Ra$_{2}$TiPoO$_{6}$ in No. 107 by r2SCANh => calculated band gap 3.74 eV
ordered Cs$_{0.5}$Li$_{0.5}$LuSe$_{2}$ in No. 166 by HSE06 => calculated band gap 2.49 eV
K2NaAs in F-43m by r2SCAN => calculated band gap 1.18 eV
Cs$_{2}$Cd$_{3}$GeAs$_{4}$ in No. 21 by HSE06 => calculated band gap 0.57 eV
K$_{2}$MgBr$_{4}$ in No. 65 by HSE06 => calculated band gap 5.15 eV
NiIr$_{5}$Si$_{2}$ in No. 42 by r2SCAN => calculated band gap 0.00 eV
cubic BaF2 in Fm-3m by HSE06 => calculated band gap 8.74 eV [measured: band gap 10.6 eV]
Ba$_{2}$CuAlS$_{4}$ in No. 82 by DD-r2SCANH with spin-orbit coupling => calculated band gap 3.08 eV
Rb$_{2}$Tl$_{8}$S$_{5}$ in No. 1 by r2SCAN+rVV10 => calculated band gap 0.86 eV
vanadia in No. 9 by HSE06 => calculated band gap 4.34 eV [measured: V2O5 (Pmmn): optical gap 2.31 eV (powder, diffuse reflectance)]
ordered Na$_{0.5}$Li$_{0.5}$BaF$_{3}$ in No. 148 by HSE06 => calculated band gap 8.91 eV
Ca$_{2}$Pt$_{3}$O$_{8}$ in No. 166 by HSE06 => calculated band gap 2.97 eV
scandium trifluoride in No. 227 by r2SCAN => calculated band gap 7.51 eV
lithium tetrafluoroberyllate in No. 122, start: r²SCAN by GW (G₀W₀@r2SCAN) => calculated band gap 13.51 eV
palladium(III) chloride in No. 71 by HSE06 => calculated band gap 0.24 eV
Tl$_{7}$Ni$_{2}$F$_{11}$ in No. 44 by r2SCAN+U => calculated band gap 3.30 eV
H30Si14C6O25 in R-3 by r2SCAN+rVV10 => calculated band gap 7.34 eV
aluminum oxide chloride in No. 137 by HSE06 => calculated band gap 6.55 eV
Tl$_{2}$MnVCl$_{6}$ in No. 225 by PBE => calculated band gap 0.79 eV
NbSeI in No. 160 by r2SCAN+rVV10 => calculated band gap 0.55 eV
ordered CsGa$_{0.5}$Al$_{0.5}$H$_{2}$ in No. 51 by DD-r2SCANH with spin-orbit coupling => calculated band gap 1.69 eV
tungsten(IV) chloride in No. 12 by HSE06 => calculated band gap 1.10 eV
KSiBO4 in P31c by HSE06 => calculated band gap 7.31 eV
potassium aurate(III) in No. 63 by HSE06 => calculated band gap 3.21 eV